Simulation summary

| Formula | Space group | System | measured | Theory | Volume [Å³/atom] |
|---|---|---|---|---|---|
| WP2 | Cmc21 | -1% biaxial strain in the (100) plane | unstrained WP2 (Cmc21): volume 14.64 Å³/atom (diffraction) | HSEsol+SOC | 14 |